Calculated properties

According to r2SCANh, BaCdO₂ in Pnma, orthorhombic has a calculated E_g (direct) of 2.29 eV, a density of 6.96 g cm⁻³ and an E_compound − E_competing phases of -23 meV/atom. According to HSEsol, mercury gallium sulfide (HgGa₂S₄) in I-4, tetragonal has a calculated E_g (direct) of 2.66 eV, a density of 5.02 g cm⁻³ and an E_compound − E_competing phases of -43 meV/atom. In experiments on it, the smallest direct gap is 2.84 eV (thiogallate, 300 K, optical) and the density is 5 g/cm³ (defect chalcopyrite). According to hybrid DFT (HSE06), LiOH·H2O in Pm has a calculated E_g (direct) of 6.84 eV. At the DFT (r2SCAN) level, VIrBe in Pnma, orthorhombic shows a formation energy of -0.53 eV per atom. At the DFT (r2SCAN) level, RbGd2CuSe4 in Cmcm shows a total magnetic moment per atom of 0.00 μ_B/atom. At the DFT (r2SCAN) level, cubic sodium tetraselenoantimonate shows a density of 3.99 g cm⁻³, an E_compound − E_competing phases of -5 meV/atom and a cohesive energy (E_coh) of 2.87 eV per atom. At the DFT (r2SCAN) level, AlNb₃O₆ in C2/m, monoclinic shows a formation energy of -2.58 eV per atom. At the DFT (r2SCAN) level, LiU(BO₃)₂ in R-3, rhombohedral shows a mean atomic volume of 10.8 A^3/atom. At the r2SCAN+rVV10 level, Tl₂Sb₂S in R3m, rhombohedral shows a mean atomic volume of 31.0 A^3/atom. At the DFT (r2SCAN) level, dilithium carbonate (Li₂CO₃) in Cm, monoclinic shows a total magnetic moment per atom of 0.00 μ_B/atom. At the r2SCAN+U level, Ag₂Mn₃O₈ in C2/m, monoclinic shows a maximum local magnetic moment of 2.71 μ_B, a magnetic polarization J of 0.56 T, an abs(P(E_F)) of 100 % and an energy advantage of parallel spin alignment over the best alternative arrangement of 44 meV per magnetic atom. At the hybrid DFT (HSE06) level, KIn₃Br₄ in R3m, rhombohedral shows a calculated energy band gap of 2.02 eV. According to DD-RSH-CAM with spin-orbit coupling, wurtzite magnesium telluride has a calculated E_g^dir − E_g (DD-RSH-CAM) of 0.00 eV. At the DFT (PBE) level, Al₅C₃N in P6₃mc, hexagonal shows a mean atomic volume of 11.5 A^3/atom. In the lab, Al5C3N (P63mc) shows a volume of 11.22 Å³/atom (diffraction). At the DFT (PBE) level, MnSiB in Cmcm, orthorhombic shows a density of 5.40 g cm⁻³, an E_compound − E_competing phases of 167 meV/atom, a cohesive energy (E_coh) of 5.12 eV per atom and a total DOS at the Fermi energy of 0.30 per eV per atom. At the r2SCAN+rVV10 level, Rb₂LiCuCl₆ in Fm-3m, cubic shows a maximum local magnetic moment of 0.81 μ_B, a magnetic polarization J of 0.00 T and an energy advantage of parallel spin alignment over the best alternative arrangement of -38.7 meV per magnetic atom. According to r2SCAN+rVV10 with independent particles and HSE06's gap, at long wavelengths, pyrargyrite silver orthothioantimonite in R3c, rhombohedral (gap: HSE06, wavelength: 589, thickness: 500) has a static refractive index in the independent-particle approximation of 2.87 and a Δn(ω→0) in the IPA of 0.117. Experimentally, Ag3SbS3 (R3c) has a refractive index of 3.1 (pyrargyrite, at 589 nm) and a size of the birefringence of 0.2 (pyrargyrite, at 589 nm, uniaxial negative). According to DFT (r2SCAN), CaLa2MgAl2 in C2/m has a formation energy of -0.28 eV per atom. At the an optimally tuned hybrid with spin-orbit coupling level, Ag₂GaBS₄ in I-4, tetragonal shows a calculated energy band gap of 3.15 eV. At the DFT (PBEsol) level, LiSb(BO₃)₂ in P6₃/m, hexagonal shows a formation energy of -2.06 eV per atom. At the DFT (r2SCAN) level, LiNiO2 in C2/c (remark: the magnetic order is undecided) shows a total magnetic moment per atom of 0.25 μ_B/atom. According to r2SCAN+rVV10, K2PdBr4 in P4/mmm has a formation energy of -1.32 eV per atom. As measured, K2PdBr4 (P4/mmm) has a formation enthalpy of -908.8 kJ/mol. At the DFT (PBE) level, BaMn₂GeAs in P4/mmm, tetragonal shows a maximum local magnetic moment of 3.19 μ_B, a magnetic polarization J of 0.00 T, an abs(P(E_F)) of 0.0 % and an energy advantage of parallel spin alignment over the best alternative arrangement of -138 meV per magnetic atom. At the DFT (PBE) level, Nb₅B₁₂ in P6/mmm, hexagonal shows a formation energy of -0.68 eV per atom.